First-principles data

According to r2SCAN+rVV10, neutral interstitial titanium in dititanium nitride (P-3m1, trigonal) (27 atoms per supercell) has a DOS within ~0.4 eV of E_F of 0.703 states/eV per atom.
According to PET-OMat-S (machine-learned potential), Cs2MnBr6 (Fm-3m, cubic) (remark: without LO-TO splitting) has a highest phonon wavenumber at q = 0 (without LO–TO splitting) of 250 cm^-1.
At the r2SCAN+SOC level, neutral interstitial hydrogen in Zr3NbC4 (Cmmm, orthorhombic) (32-atom host supercell, chemical potentials taken from the elemental phases) shows a defect formation energy of 1.10 eV.
According to r2SCAN meta-GGA, a neutral In vacancy (site 2 of 2) in In2GaAlAs4 (P3m1) (32-atom cell, from the pure elements) (remark: doubtful: it includes the strain energy of another functional's geometry) has a defect formation energy of 3.27 eV.
At the DFT (PBEsol) level, the (110) surface of Cu2HgSiS2Se2 (Fmm2) (8.3 Å film) shows an E_surf of 0.56 J m⁻².
At the HSE06 hybrid DFT level, In3As2Sb(110) surface (Cmc21, orthorhombic) (t_film = 13.0 Å) shows an ionisation energy of 5.18 eV.
At the TASK level, a sheet of W2Mo3S9Se (remark: doubtful) shows a conduction band minimum below the vacuum level of 3.97 eV.
According to HSE06 hybrid DFT, a sheet of NiBi2F8 has a theoretical largest energy gap near the Fermi level of 5.238 eV, a theoretical E_gap (HOMO-LUMO) of 5.238 eV and a largest single-site spin moment (m_max) of 1.797 μ_B.
At the HSEsol level, a (110) film of Ti3WRu2 (~9 Å thick) (remark: doubtful: this k-mesh is coarse for a metal) shows a WF of 4.72 eV.
According to rigid-ion Morse (force field), the (001) surface of Fe2GeO5 (Cmcm) (4.7 Å film) has an E_surf of 2.79 J m⁻².
According to r2SCAN+D3(BJ), SrAgZn (P-62m, hexagonal) has a theoretical VBM–CBM gap of 0.00 eV.
According to HISS, KAg2VO4(100) surface (I-42m, tetragonal) (t_film = 5.8 Å) has a theoretical direct gap E_g,dir of 3.192 eV.
At the HISS level, a (001) film of NbRh (about 11 Å thick, with Ta for the outermost Nb) shows a WF of 4.60 eV.
At the DFT (PBEsol) level, MnAgIn2S4 (I-42m) shows an E_form of -0.40 eV/atom.
At the DFT (PBEsol) level, a neutral sulfur monovacancy in YAgS2 (P-421m, tetragonal) (32-atom host supercell, chemical potentials taken from the elemental phases) shows a defect formation energy of 3.14 eV.
At the DFT (PBEsol) level, Hf3PdNiSi3 (Amm2, orthorhombic) shows a DOS within ~0.4 eV of E_F of 0.430 states/eV per atom.
At the HSE06+D3 level, a sheet of dehydroxylated pyrophyllite (Al2Si4O11) (P-1, triclinic) (thickness 1 layer) shows a theoretical direct gap E_g,dir of 6.287 eV.
According to optB88-vdW, MgSc6HfN8 (C2/m, monoclinic) has a theoretical largest energy gap near the Fermi level of 0.390 eV and a theoretical E_gap (HOMO-LUMO) of 0.390 eV.
At the r2SCAN meta-GGA level, ordered Ba0.5Ca0.5Zn2O3 (C2/m, monoclinic) (remark: doubtful: the cell and its end members may not have kept one structure) shows an enthalpy of mixing ΔH_mix from the Immm end members BaZn2O3 and CaZn2O3 of 32.18 meV/atom.
According to HSE06+D3(BJ), neutral antisite sulfur on the selenium sublattice (site 2 of 5) in ordered W0.6Mo0.4SSe (Cm, monoclinic) (30 atoms per supercell) has a theoretical largest energy gap near the Fermi level of 1.508 eV and a theoretical E_gap (HOMO-LUMO) of 1.508 eV.
According to DFT (PBEsol), MgLa2Pt2Al3(010) surface (Cm, monoclinic) (t_film = 6.5 Å) has a WF of 3.43 eV.
At the r2SCANh level, rock-salt CaSe (Fm-3m) shows a theoretical VBM–CBM gap of 3.11 eV. In the lab, it shows a band gap of 3.85 eV.
At the HSE06 hybrid DFT level, D019 WIr3(10-11) surface (t_film = 12.9 Å) shows a WF of 4.80 eV.
According to r2SCAN+D4, ordered In0.75Ga0.25P0.25As0.75(11-20) surface (P3m1, trigonal) (t_film = 4.2 Å) has a theoretical VBM–CBM gap of 2.11 eV.
According to OFR2, Zr3CP (Cmcm, orthorhombic) has a DOS within ~0.2 eV of E_F of 0.411 states/eV per atom.
According to HSE06 hybrid DFT, CdGePAs (Cc, monoclinic) has a unit-cell parameter a of 8.307 angstrom, a b of 8.306 angstrom, a c of 6.874 angstrom, a theoretical density of 5.066 g/cm^3, an average nearest-neighbor distance of 2.420 angstrom and a mean interatomic distance between germanium and its 4 nearest neighbouring atoms of 2.389 angstrom.
At the DFT (PBEsol) level, ordered Hf0.5Zr0.5Cu3(11-20) surface (R-3, rhombohedral) (t_film = 7.4 Å) shows an E_surf of 1.93 J m⁻².
At the SOGGA level, a neutral Pt vacancy in Sc4PtAu3 (Pmmm) (32-atom cell, from the pure elements) (remark: doubtful: it includes the strain energy of another functional's geometry) shows a defect formation energy of 2.65 eV.
According to HSE06 hybrid DFT, Ga3PAs2(110) surface (Cmc21, orthorhombic) (t_film = 11.6 Å) has a theoretical VBM–CBM gap of 1.93 eV.
At the r2SCAN+D3(BJ)-ATM level, Na substituting for Ca in CaSnO3 (Pnma) (1 in 8) shows a net μ_spin per cell of 0.997 μ_B and a largest single-site spin moment (m_max) of 0.180 μ_B.
At the BEEF-vdW level, Ba2NiN2(001) surface (I4/mmm, tetragonal) (t_film = 12.6 Å) shows a net magnetization of 0.40 μ_B/atom.
At the r2SCAN meta-GGA level, YAuCuIn(110) surface (F-43m, cubic) (t_film = 4.8 Å) shows a theoretical VBM–CBM gap of 0.00 eV.